[SevenNet-0 (machine-learned potential)] β1-NiZn (space group P4/mmm): atomic volume = 12.1 A^3/atom [observed: volume = 12.19 Å³/atom (diffraction)]
[GGA-PBE] InGaNAs (space group R3m), (11-20) surface, 5.7 Å film: average nearest-neighbor distance = 2.103 Å, z_max − z_min of the slab's atomic positions = 4.626 Å, shortest interatomic distance = 1.863 Å